| crystal | space group | case | functional | calculated Eg [eV] | experimental value |
|---|---|---|---|---|---|
| PdTiZr | P4/nmm | -1.6% biaxial strain in the (001) plane | HSE06 | 0.00 | - |
| N2Sr2Zn | C2/m | - | DD-r2SCANH | 1.44 | - |
| AlCNSi | P3m1 | -2.4% biaxial strain in the (0001) plane | PBEsol | 2.88 | - |
| AgKSe4TaTl | I222 | on the lattice of KTlInTaSe4 | HSE06 | 2.11 | - |
| Sc2CF2 | R-3m | +0.75% biaxial strain in the (0001) plane | HSE06+D3 | 1.96 | - |
| Ca2SSe2Sn | Imm2 | +2.25% biaxial strain in the (001) plane | HSE06 | 1.82 | - |
| AlHfNaO4 | I-4 | - | HSE06 | 5.71 | - |
| In2N7Sc2Y3 | I4/mmm | - | PBEsol | 0.25 | - |
| Mo3S4SeTe | Cm | at 4 GPa | rVV10 | 0.57 | - |
| Mg4OSb2 | I4/mmm | on the lattice of Mg4Bi2O | TPSS | 0.16 | - |
| Cu3Te2 | R32 | on the lattice of Pd3Te2 | LDA | 0.00 | - |
| zirconium mononitride (ZrN) | P-62m | +2.4% biaxial strain in the (0001) plane | LDA | 0.00 | unstrained ZrN (Fm-3m): band gap 0 eV (a metal, no gap) |
| C4V3W | Pmm2 | - | HSE06 | 0.00 | - |
| BaSrTe2 | R-3m | +3% uniaxial strain along [11-20], other dimensions held | LDA | 1.56 | - |
| rutile SnO2 | P42/mnm | - | LDA | 1.15 | band gap 3.5 eV (rutile) |
| orthorhombic perovskite potassium niobium oxide | - | +3.38% shear strain between [001] and [100] | HISS | 4.23 | - |
| CuPt-ordered InAlP2 | R3m | at 6 GPa | r2SCAN | 1.53 | In0.5Al0.5P (zincblende random alloy, F-43m): smallest direct gap 2.6 eV (film, low-temperature optical absorption) |
| tetradymite-type Bi2SeTe2 | R-3m | - | GW (G₀W₀@r2SCAN) | 0.67 | band gap 0.3 eV |
| Rh2CuPb | Fm-3m | - | vdW-DF-cx | 0.00 | - |
| As3GaIn3Sb | Amm2 | - | SCAN0 | 1.28 | - |
| cubic zinc peroxide | - | - | r2SCAN+D4 | 2.90 | ZnO2 (Pa-3): band gap 4.6 eV (nanostructure, optical absorption) |
| Ca2MgCrO6 | I4/m | - | HSE06 | 1.71 | - |
| CdMg2S2Se4Zn3 | P1 | -4.5% biaxial strain in the (100) plane, other dimensions held | r2SCAN+SOC | 2.48 | - |
| InNbZr2 | P4/mmm | - | HSE12 | 0.00 | - |